DFT results

compound	symmetry	system	experimental value	method	remark	result
MgSnS$_{2}$	P3m1, no. 156	-	-	BEEF-vdW	without LO-TO splitting	highest Γ-point phonon frequency 313 cm⁻¹
Ta$_{2}$CTe$_{2}$	R$\bar{3}$m, no. 166	-	-	HSE06+D3(BJ)	-	DOS near E$_{F}$ (about ±0.2 eV) 0.152 states/eV per atom; G$_{Hill}$ 49.44 GPa; VRH Young's modulus 124.7 GPa; elastic stiffness constant C$_{11}$ 264.9 GPa; elastic stiffness constant C$_{12}$ 40.16 GPa; elastic stiffness constant C$_{13}$ 35.72 GPa
Ag5BrI4	I4/mmm	-2% biaxial strain in the (110) plane	-	AM05	-	strain-induced change in total energy 5.772 meV per atom; average in-plane stress (σ$_{xx}$ + σ$_{yy}$)/2 (tensile > 0) -1.842 GPa
GaAl$_{3}$PSb$_{3}$	R3m, no. 160	-	-	PBEsol+D3(BJ)	-	heat of formation -0.1 eV/atom
KNCO	R3m, no. 160	-	-	RPA@r2SCAN	-	heat of formation -1.0 eV/atom
2H-copper aluminum dioxide	P6$_{3}$/mmc, no. 194	-	volume 9.99 Å³/atom (diffraction)	rigid-ion Morse (force field)	-	average volume per atom 10 Å^3/atom
CaHgO$_{2}$	P6$_{3}$/mmc, no. 194	-	-	r2SCAN	-	CBM effective mass 0.58 m_e
AgAlS$_{2}$ (silver thioaluminate)	R$\bar{3}$m, no. 166	-3.6% uniaxial strain along [1-100], other dimensions held	unstrained AgAlS2 (chalcopyrite, I-42d): refractive index 2.3	HSE06+BSE	-	refractive index n at 589 nm with electron-hole interaction 2.959